tetragonal InEuLi4 [I4/mmm] by DFT-r2SCAN => volume 28 Å³ per atom
(3 2 1)-oriented cubic GaZnTi6 surface [Pm-3] by DFT-r2SCAN => surface energy 2.0 J/m²
cubic Ru4Cu3CaO12 [Im-3] by DFT-r2SCAN => bulk modulus 238 GPa
monoclinic Pd3Te4 [C2/m] by r2SCAN+rVV10 => density 8.47 g/cm³, energy above competing phases 12 meV/atom, cohesive energy 3.69 eV/atom, states at Fermi level 0.43 per eV per atom
tetragonal MnZn4Te4Se [I-4] by DFT-HSE06 => computed band gap 2.4 eV
SiS [Pnma] by r2SCAN+D4 => formation energy -0.1 eV per atom
cubic Tc2WTi [Fm-3m] by MS2 => formation energy -0.5 eV per atom
6H-CoBa3Sb2O9, neutral missing oxygen atom (v(O)), O-rich by r2SCAN+U => formation energy 3.6 eV
tetragonal La5AsSe4 [I4/mmm] by r2SCAN+rVV10 => elongation of the equilibrium shape 1, flatness of the equilibrium shape 1.11, share of the equilibrium shape on its main form of face 64 %, mean surface energy of the equilibrium shape 0.72 J/m², formation energy of a 5 nm particle -2.016 eV per atom, share of the equilibrium shape on {001} 35.6 %
monoclinic LiSbO2 [C2/c] by rev-vdW-DF2 => magnetic moment 0.0 μB per atom
(1 1 1)-oriented cubic Rh7Mg4As6 surface [Im-3m] by RPBE (remark: on the Rh side of (111), next to Rh) => barrier to splitting gaseous H2 in RPBE 0.10 eV, barrier to splitting adsorbed H2 in RPBE 0.19 eV, transition-state energy for splitting H2 in RPBE 0.10 eV, energy of H2's fragments side by side in RPBE -0.11 eV
fergusonite NbYO4 [C2/c] by DFT-r2SCAN => bulk modulus 150 GPa
(0 1 0)-oriented monoclinic FeSbS surface [P2_1/c], no spin by DFT-r2SCAN => ionization energy 4.8 eV
perovskite NaSbO3 by r2SCAN+rVV10 => volume 11 Å³ per atom; vs expt.: volume = 11.21 Å³/atom (diffraction)
(01-15)-oriented rhombohedral Zr3N2 surface [R-3m] by DFT-r2SCAN (remark: on (01−15), with the saddle 0.55 eV below the gas) => barrier to splitting gaseous H2O in r2SCAN 0.00 eV
O3-ScNaO2 by DFT-HSE06 => computed band gap 5.9 eV